Computed values

| Compound | Symmetry | Theory | Static relative permittivity | measured |
|---|---|---|---|---|
| orthorhombic perovskite NdScO₃ | - | LDA | 23.5 | static permittivity = 27 (perovskite, polycrystal) |
| MgTa2O6 | P42/mnm | revPBE+D3 | 33.3 | static permittivity = 30.5 (powder, microwave dielectric measurement) |
| rock-salt AgCl | Fm3̄m, #225 | revPBE | 21.9 | static permittivity = 11.14 (low frequency (e.g. 60 Hz or 1 kHz)) |
| K₂Mo₃O₁₀ | C2/c, #15 | PBE+U | 10.9 | static permittivity = 5.6 (ceramic, microwave frequency, sintered at 520 °C) |
| scheelite-type SrMoO4 | I41/a | PBE+D3 | 9.9 | static permittivity = 9.49 (ceramic, microwave frequency) |
| SmScO3 | Pnma | PBE+D3 | 25.5 | static permittivity = 24 (capacitance at room temperature) |
| GdFeO3 | Pnma | PBE+D3 | 54.8 | - |
| Mn₄Nb₂O₉ | P3̄c1, #165 | LDA | 28.8 | static permittivity = 16 (ordered corundum-type, ceramic, at microwave frequencies) |
| BaGd₂ZnO₅ | Pnma, #62 | RPBE | 31.7 | static permittivity = 17.2 (ceramic, at 9.8 GHz) |
| wurtzite AlN | P63mc | revPBE | 8.9 | static permittivity = 8.5 (wurtzite, approximate) |
| rock-salt BaSe | Fm-3m | r²SCAN0 | 11.4 | static permittivity = 10.7 |
| green phase BaEr₂CuO₅ | - | GGA-PBEsol | 20.4 | static permittivity = 13.5 (ceramic, microwave frequency) |
| corundum-type Mg₄Ta₂O₉ | P3̄c1, #165 | r²SCAN+D3 | 11.6 | static permittivity = 14 (ceramic, at microwave frequency, sintered at 1200 C) |
| columbite-type MgNb₂O₆ | - | r²SCAN | 21.7 | static permittivity = 21.4 (ceramic, microwave frequency) |
| orthorhombic YFeO₃ | - | HSE06+D3 | 24.2 | - |
| zinc-blende BAs | - | r²SCAN | 9.4 | - |